Crystal	Space group	Theory	Result	observed
BaNiPH	P4/mmm	r²SCAN	volume 18.6 Å³/atom	-
K₃TbCl₆	R3	r²SCAN	volume 32.9 Å³/atom	-
NbSBr	R3m	r2SCAN+D4	energy of formation -1.18 eV/atom	-
LuAgMgS3	R3m	PBEsol	energy of formation -1.33 eV/atom	-
Pt₃V₂S₈	Pbam	r²SCAN	energy of formation -0.72 eV/atom	-
ScTiB₄	P6/mmm	PBEsol	resistivity at 300 K of a square wire 8 nm wide 17.1 μΩ cm	-
potassium fluoroselenite	Pc	r2SCANh	computed band gap 3.98 eV	-
CsHgScSe₃	Cmcm	PBEsol, on the structure from r2SCAN+rVV10, of the electrons alone	refractive index in PBEsol 2.706; birefringence in PBEsol 0.748	-
LiYCu₂Ga₂	Cmmm	r²SCAN	phonon-limited resistivity at 300 K along the best direction 15.75 μΩ cm; ratio of the highest to the lowest resistivity by direction 2.44; phonon-limited resistivity at 77 K by Ziman's formula in r2SCAN 4.07 μΩ cm; rise of the phonon-limited resistivity with temperature at 300 K in r2SCAN 0.355 % per K; Drude lifetime of the electrons at 300 K in r2SCAN 8.2 fs; plasma energy in r2SCAN 5.23 eV	-
delafossite CuRhO2	R-3m	r²SCAN	density 7.01 g/cm³; energy above competing phases -48 meV/atom	-
ErNbO4	Cmc21	r²SCAN	volume 13.0 Å³/atom	-
CsPdH₄	Cmcm	r2SCAN+rVV10	energy of formation -0.15 eV/atom	-
YScSe₂	P-3m1	r²SCAN	volume 22.5 Å³/atom	-
hexagonal Laves phase CaMg₂	-	r²SCAN	phonon-limited resistivity at 300 K 11.7 μΩ cm	-
ZrHg₆Zn	Fm-3m	r²SCAN	volume 21.8 Å³/atom	-
Pd₅InSb	P4/mmm	PBEsol	resistivity at 300 K of a square wire 8 nm wide 43.2 μΩ cm	-
PdSiS₃	Pmma	HSE06	computed band gap 2.38 eV	-
GaAlO3	R-3	DD-r2SCANH with spin-orbit coupling	computed band gap 7.69 eV	GaAlO3 (alloy, R-3c): band gap 6.45 eV (film, XPS energy-loss onset)
Ca₃Cu₄Ge	I4/mcm	r²SCAN	volume 21.6 Å³/atom	-
Na₂SnGeBr₆	R3	at 0 K, r2SCAN+rVV10	largest clamped Pockels coefficient r 41.45 pm/V; largest clamped n³r 323.3 pm/V; clamped n³r over the permittivity along the field in the best direction 30.33 pm/V	-
Ir₂FeAl	Fm-3m	r²SCAN	density 14.34 g/cm³; cohesive energy 6.24 eV/atom; states at Fermi level 0.50 per eV per atom	-
SmBi(AsO₄)₂	I-4	r²SCAN	electronic permittivity 4.33; lowest optical vibration 93 cm⁻¹; highest vibration at Γ, with the longitudinal shift 877 cm⁻¹; width of negative permittivity between 770 and 1250 cm⁻¹ 64 cm⁻¹	-
Na₃PSe₂S₂	Fmm2	r2SCAN+rVV10, for one domain at 0 K	size of the longitudinal piezoelectric coefficient d along c 7.6 pC/N	-
KSrSb	Pnma	r2SCAN+rVV10	bulk modulus 22 GPa	-